1. Zn2Cd2SeTe3 (space group Amm2): HISS+SOC volume 30.0 Å³/atom
2. SrNiGeN (space group P4/nmm): r2SCAN meta-GGA volume 16.3 Å³/atom
3. L12 TiAl3 (space group Pm-3m), +0.5% [110] uniaxial strain: revTPSS volume 15.4 Å³/atom
4. Hf3TiCN3 (space group I4mm): PET-OMat-S (machine-learned potential) volume 11.5 Å³/atom
5. C49 HfSi2 (space group Cmcm): HSE06 hybrid DFT volume 16.2 Å³/atom; vs measured: volume 16.23 Å³/atom (diffraction)
6. MnRhSb (space group F-43m): r2SCAN meta-GGA volume 18.9 Å³/atom; vs measured: volume 19.34 Å³/atom (diffraction)
7. SrSnNb2O8 (space group C2/m): DFT (PBEsol) volume 16.3 Å³/atom
8. Ba2SiGeO6 (space group P21): rigid-ion Morse (force field) volume 17.1 Å³/atom